TaZrPb2O6 in P4/mmm, with the lattice vectors of Ba2ZrTaO6; DFT-PBEsol; calculated VBM–CBM gap: 0.00 eV
HgCdTe2 in P4/mmm; DFT-PBEsol; atomic volume: 27.1 Å³ per atom
ZrSiGe in F222, with the lattice vectors of TiSiGe; DFT (LDA); DOS within ~0.2 eV of EF: 0.312 states/eV per atom
Sc2InN3 in P-3m1; DFT-PBE; bulk elastic modulus: 187 GPa
AlIn3Sb4 in Pmm2; DFT-PBEsol; density: 5.372 g/cm³; mean distance to the closest neighbouring atom: 2.746 Å; lattice parameter along the a axis: 4.551 Å; lattice parameter b: 9.101 Å; unit-cell edge length c: 6.407 Å; mean bond length between the Sb site and its 4 nearest neighbours: 2.784 Å
SbB2N3 in P-6m2; DFT (LDA); DOS within ~0.4 eV of EF: 0.207 states/eV per atom
YLa in P-6m2, at p = 8 GPa; DFT (LDA); atomic volume: 26.6 Å³ per atom
MnP-type iron monoarsenide; DFT (LDA); highest spin magnetic moment among all atomic sites: 0.915 Bohr magnetons [expt.: ordered moment 0.5 μB (MnP type, for Fe, double-helical spin order)]
NiPdPtFe in Pmmm, -2.4% biaxial strain parallel to (010); DFT-PBE; maximum first-shell Pt–neighbour separation r_max: 2.732 Å; strain along the (010) plane normal: 2.688 %
VTi2NaF11 in C2/m; PBE+U; net magnetic moment μ: 0.20 μ_B/atom
Zn2PBr in R3m; DFT (LDA); atomic volume: 21.9 Å³ per atom
Ag2Mg in Immm, uniaxial strain ε = -0.75% along [001]; EAM (force field) (remark: doubtful: it relaxed to a cell whose proportions differ from the given one's by over 8%); atomic volume: 18.6 Å³ per atom
Ga2LiNaTe4 in P-421m; DFT-PBEsol (remark: doubtful); atomic volume: 31.1 Å³ per atom
Au6PdPt in P4/mmm, (001) biaxial strain, ε∥ = +2.4%, ε⊥ = 0; DFT-PBE; DOS within ~0.2 eV of EF: 0.441 states/eV per atom; avg. in-plane stress (+ = tension): 6.452 GPa
hexagonal tungsten(IV) sulfide, +3% biaxial strain parallel to (0001); DFT (LDA); reciprocal of the direction-averaged inverse hole effective mass: 0.542 mₑ; strain energy: 28.32 meV/atom; avg. in-plane stress (+ = tension): 8.516 GPa [expt.: WS2 (single-layer 2H, P63/mmc): hole mass 0.45 m_e (monolayer, doped, 85 K, ARPES)]
alpha-quartz beryllium difluoride in P3121, sheared by +2.25% between the [11-20] and [0001] axes; HSE06@PBE; calculated VBM–CBM gap: 10.41 eV